Computed values

LuGeS in P4/nmm by HSE => volume 20 Å³ per atom
Mg₆CuGa₂ in P6̄2m by r²SCAN => energy of formation -0.1 eV per atom
Nb₂ZnGa₅ in Cmmm, lattice fixed to that of Hf₂ZnGa₅ by GGA-PBEsol => mean distance to the nearest neighbour 2.715 Å, mean distance from the Nb site to its 12 nearest neighbours 2.869 Å
W₂STe₃ in P3̄m1 by r²SCAN+rVV10 => volume 24 Å³ per atom
BaAgAl₃ in I4mm by r²SCAN => density of states within about 0.2 eV of the Fermi level 0.424 states/eV per atom, Drude plasma energy (mean over directions) 5.050 eV, Drude plasma energy (in the basal plane) 5.393 eV, resistivity times mean free path, ρλ (mean over directions) 14.39 10⁻¹⁶ Ω m², resistivity times mean free path, ρλ (in the basal plane) 12.29 10⁻¹⁶ Ω m², resistivity times mean free path, ρλ (along c) 21.90 10⁻¹⁶ Ω m²
V₅Pd in Cmmm by r²SCAN => density of states within about 0.2 eV of the Fermi level 0.857 states/eV per atom
Mn₂RuC₆As₆ in P3̄1m by HSE => net moment 0.7 μB per atom
ScPt2Cd in I-4m2 by HISS => density of states within about 0.2 eV of the Fermi level 0.257 states/eV per atom, mean Fermi velocity 7.320 10⁵ m/s
A15 Mo3Sn in Pm-3n by PET-MAD-S 1.6 (machine-learned potential) => volume 17 Å³ per atom
InSeH in P1 by r²SCAN+D3(BJ) (remark: doubtful: the differences between the cells may be largely numerical noise or rounding; without LO-TO splitting) => top optical phonon 4358 cm⁻¹
TaPt₆Si₄ in P6̄m2 by mBEEF => energy of formation -0.6 eV per atom
potassium oxide (K₂O) in Pnma by M11-L => mean electron mass 0.44 electron masses
Mg₂Hg₄Se₅Te in P3m1 by PET-OMAD-S (machine-learned potential) => energy of formation -0.5 eV per atom
Sr₃BeN₂O in P4/mmm by rSCAN => calculated smallest direct gap 1.562 eV
Ti₃BC₃ in P4/mmm by r²SCAN => density of states within about 0.2 eV of the Fermi level 0.247 states/eV per atom
magnesium orthogermanate (Mg₂GeO₄) in P3̄m1 by rigid-ion Morse (force field) => elastic constant C44 53.79 GPa, Poisson's ratio (Hill average) 0.307, longitudinal speed of sound in a polycrystal 6.684 km/s, transverse speed of sound in a polycrystal 3.529 km/s, elastic Debye temperature 521.8 K [measured: Mg2GeO4 (olivine structure, Pnma): longitudinal speed of sound 7.31 km/s (polycrystal, bulk density 4.038 g/cm3), transverse speed of sound 4.4 km/s (polycrystal, bulk density 4.028 g/cm3)]
AuCd-type MoPt, shear strain of +1.2% between the [010] and [001] directions by PET-OMAD-S (machine-learned potential) (remark: without LO-TO splitting) => top optical phonon 220 cm⁻¹
Ba₂MgRh in R3m by MACE-MPA-0 (machine-learned potential) => bulk modulus 12 GPa
CdMgSSe in Pm by r²SCAN+D3(BJ) => static permittivity 8
Y₆Pd₂LiZn₃ in I4mm by r²SCAN => density 5.840 g/cm³, mean distance to the nearest neighbour 3.030 Å, lattice constant a 5.035 Å, lattice constant c 21.30 Å, mean distance from the Zn site to its first shell of neighbours 3.248 Å
tellurobismuthite (bismuth telluride), ε_[11̄00] = -3.6%, uniaxial by rVV10 => volume 36 Å³ per atom [measured: unstrained Bi2Te3 (R-3m): volume 33.95 Å³/atom (diffraction)]
Ti₃Pt₄ in I4/mmm, ε_[100] = -1.6%, uniaxial by MEAM (force field) => lowest optical phonon at the zone centre (negative if imaginary) 83.13 cm⁻¹
CaZn₂Al₂ in P4/nmm by HSE (remark: without LO-TO splitting) => top optical phonon 310 cm⁻¹
RhPtNiAl₃ in P3m1 by MACE-MPA-0 (machine-learned potential) => bulk modulus 183 GPa